LuCuGe [P6₃mc] / BEEF-vdW / formation energy from the elements -0.60 eV/atom
AuAlO2 [Pna21] / AM05 (remark: doubtful: it relaxed to a cell whose proportions differ from the given one's by over 8%) / calculated direct band gap 1.579 eV
LiLuPdSn [F4̄3m] / SG4 / average electron effective mass 0.52 m₀
LaRh₂Zn₄ [I4/mmm], at the lattice parameters of LaRh₂Cu₄ / DFT (r2SCAN) / calculated energy band gap 0.00 eV
CaVZnF₆ [P312], ε_biax = +2.4% in the (0001) plane / DFT (PBEsol) / average volume per atom 13.2 Å³ per atom
CaAgSI [R3̄m] / rVV10 / lowest optical phonon frequency at Γ (imaginary shown as negative) 32.71 cm⁻¹
Mg₂Sc₃Cu [P4/mmm] / DFT-LDA / calculated energy band gap 0.00 eV
B19 VPt [Pmma] / DFT-LDA / average volume per atom 13.5 Å³ per atom [expt.: VPt (P4/mmm): volume 14.08 Å³/atom (diffraction)]
Ca₂PdAgP₂ [P6̄m2] / DFT (r2SCAN) / DOS near E_F (about ±0.2 eV) 0.227 states/eV per atom / isotropically averaged Drude plasma energy 4.011 eV / basal-plane Drude plasma energy ħω_p 4.911 eV / bulk resistivity × MFP, directional mean 25.61 10⁻¹⁶ Ω m² / resistivity–mean free path product in the basal plane 17.09 10⁻¹⁶ Ω m²
zinc-blende ZnO / DFT-LDA (remark: without LO-TO splitting) / highest phonon wavenumber at q = 0 (without LO–TO splitting) 403 cm⁻¹ [expt.: ZnO (P63mc): highest zone-centre phonon 551.7 cm⁻¹ (single crystal, 10 K, inelastic neutron scattering)]
Mg3Pd2PtGa3 [P-62m] / OFR2 (remark: doubtful: it includes the strain energy of another functional's geometry) / formation energy from the elements -0.59 eV/atom
Cd3HgS4 [P-43m] / hybrid DFT (HSE06) / calculated energy band gap 1.64 eV
Ta₃Mo₂ [I4/mmm] / LDA+SOC / calculated energy band gap 0.00 eV
Cs₂Al₂P₂S [C2/m] / DFT (r2SCAN) / static dielectric constant ε_0 9.7
Ca₃Sb₂S₄Te₂ [R3̄m] / r2SCAN+D3(BJ) (remark: without LO-TO splitting) / highest phonon wavenumber at q = 0 (without LO–TO splitting) 319 cm⁻¹
InGaAlBN4 [I-4] / DFT (r2SCAN) / static dielectric constant ε_0 11.0
Al₄BAs₃Sb₂ [R3m] / DFT (PBEsol) / lowest optical phonon frequency at Γ (imaginary shown as negative) 37.73 cm⁻¹
Cd₄S₃Se [I4/mmm] / MACE-MPA-0 (machine-learned potential) / average volume per atom 21.6 Å³ per atom
PdPt₂Bi₂ [R3̄m] / HISS / average volume per atom 21.0 Å³ per atom
TiPtAuLi [I4̄m2] / PET-MAD-S 1.6 (machine-learned potential) / lowest optical phonon frequency at Γ (imaginary shown as negative) 74.88 cm⁻¹
CsNaOsO₄ [I4̄] / DFT (r2SCAN) / lowest optical phonon frequency at Γ (imaginary shown as negative) 71.12 cm⁻¹ / mean clamped-ion dielectric constant 2.451 / static refractive index n(0) averaged over directions 1.566
In₂GaAs₂Sb [P3m1], uniaxial strain ε = -1.6% along [0001] / hybrid DFT (HSE06) / DOS near E_F (about ±0.2 eV) 0.036 states/eV per atom
CaZnSn [P63/mmc] / optB88-vdW / average volume per atom 24.6 Å³ per atom [expt.: CaZnSn (P63mc): volume 23.86 Å³/atom (diffraction)]
KLiCdSe2 [I-4m2] / GW (G0W0@r2SCAN) / calculated direct band gap 2.768 eV
PtSeSO₈ [Cm], ε_biax = +1.6% in the (010) plane / HSE06+D3(BJ) / calculated energy band gap 3.58 eV
Cd₃ZnSe₄ [I4̄2m] / DFT (r2SCAN) / average volume per atom 27.2 Å³ per atom
TiIrCu [I4mm] / DFT (r2SCAN) / formation energy from the elements -0.55 eV/atom
wurtzite aluminum phosphide, at 1 GPa / PBEsol+D3(BJ) / average volume per atom 19.8 Å³ per atom
KLi4CuO2Se [P4/mmm] / MACE-MPA-0 (machine-learned potential) / G_VRH 14.84 GPa / Young's modulus (Voigt–Reuss–Hill average) 39.96 GPa / C11 53.14 GPa / C12 50.02 GPa / C13 15.12 GPa / C33 129.3 GPa
In4AlN5 [Imm2], +2.4% uniaxial strain along [010], other dimensions held / GFN1-xTB (tight binding) / energy relative to the unstrained structure 3.992 meV/atom / axial stress under uniaxial loading (tensile positive) 3.194 GPa
CsRbCl₂ [P4/mmm] / DFT (r2SCAN) (remark: without LO-TO splitting) / highest phonon wavenumber at q = 0 (without LO–TO splitting) 155 cm⁻¹
Be₂CdZn₂Te₅ [R3m] / optB88-vdW / formation energy from the elements -0.38 eV/atom